DFT results

CrB-type VB (space group Cmcm)
functional: PBE
mean atomic volume: 9.1 Å³/atom
experiment: volume 9.43 Å³/atom (diffraction)

tetragonal Al2GaAsSb2 (space group I-4m2)
functional: PBEsol
lowest Γ-point phonon frequency excluding acoustic modes (imaginary reported as negative): 54.75 1/cm
average lattice thermal conductivity at room temperature: 20.52 W/m·K
300 K lattice thermal conductivity (LTC) transverse to the c axis: 23.67 W/m·K
direction-averaged lattice contribution to the thermal conductivity at room temperature with every element isotopically pure: 20.86 W/m·K